DFT results

crystal & symmetry & case & theory & remark & result & measured \\
\hline
α-tungsten carbide & - & - & rSCAN & - & volume 10.4 Å³/atom & volume = 10.38 Å³/atom (300 K, diffraction) \\
AgIn & P$\bar{6}$m2, No. 187 & +2% (11$\bar{2}$0) biaxial strain, out-of-plane dimension fixed & PBE & - & density of states within about 0.2 eV of the Fermi level 0.322 states/eV per atom; mean Fermi velocity 11.18 10⁵ m/s; mean in-plane stress, positive in tension 2.187 GPa & - \\
AuCo$_4$In$_3$ & P$\bar{6}$m2, No. 187 & at p = 5 GPa & r2SCAN & - & density of states within about 0.2 eV of the Fermi level 0.871 states/eV per atom; spin polarisation near the Fermi level -65.79 %; largest spin moment on one atom 2.103 μB & - \\
GeSi3O8 & Cmmm & +1.5% biaxial strain in the (001) plane & PBEsol & - & longest distance from Si to its first shell of neighbours 1.885 Å; strain normal to the (001) plane -0.760 % & - \\
Lu$_4$Ag$_2$LiCuS$_8$ & Cm, No. 8 & biaxial ε$_∥$ = -0.75%, (001) plane & PBEsol & - & lattice constant a 12.55 Å; lattice constant b 7.653 Å; lattice constant c 9.195 Å; density 6.377 g/cm³; mean distance to the nearest neighbour 2.415 Å; shortest distance from Ag to its first shell of neighbours 2.413 Å & - \\
open-framework silicon (Si24) & - & uniaxial [010] strain of -2.4% & PBEsol & doubtful: the gap is so narrow that the bands may be inverted & electron effective mass 0.32 m_e & unstrained Si (phase not stated): electron mass = 0.19 m_e (lowest value of the anisotropic mass) \\
YScH$_6$O$_6$ & P$\bar{6}$, No. 174 & - & PBEsol & without LO-TO splitting & highest zone-center phonon 3629 cm-1 & - \\
L12 Pd$_3$Sn & - & uniaxial [111] strain of +1% & r2SCAN & - & volume 16.2 Å³/atom & unstrained Pd3Sn (Pm-3m): volume = 15.71 Å³/atom (diffraction) \\
FeCoC$_2$O$_6$ & R$\bar{3}$, No. 148 & biaxial ε$_∥$ = -2.4%, (0001) plane & PBEsol & - & calculated band gap 0.00 eV & - \\
double perovskite Cs$_2$AgInF$_6$ & - & - & PBEsol & - & volume 18.3 Å³/atom & - \\
platinum silicide & F$\bar{4}$3m, No. 216 & at p = 12 GPa & PBEsol & without LO-TO splitting & highest zone-center phonon 415 cm-1 & - \\
YScGa$_6$N$_8$ & C2/m, No. 12 & - & r2SCAN & - & lattice constant a 9.478 Å; lattice constant b 4.493 Å; lattice constant c 8.942 Å; density 6.561 g/cm³; mean distance to the nearest neighbour 2.050 Å; β of the conventional cell 118.0 ° & - \\
Ga$_2$SeS & P6$_3$mc, No. 186 & - & r2SCAN & - & hole mass (harmonic mean over directions) 0.362 m_e & - \\
calcium digermanide & P6/mmm, No. 191 & - & PBEsol & - & formation energy -0.42 eV/atom & - \\
SRO & Imma, No. 74 & biaxial ε$_∥$ = +3%, (001) plane & PBEsol & - & calculated band gap 0.00 eV & unstrained SrRuO3 (Pnma): band gap = 0 eV (a metal, no gap) \\
WMoN & Imma, No. 74 & - & PBEsol & - & density of states within about 0.2 eV of the Fermi level 0.499 states/eV per atom & - \\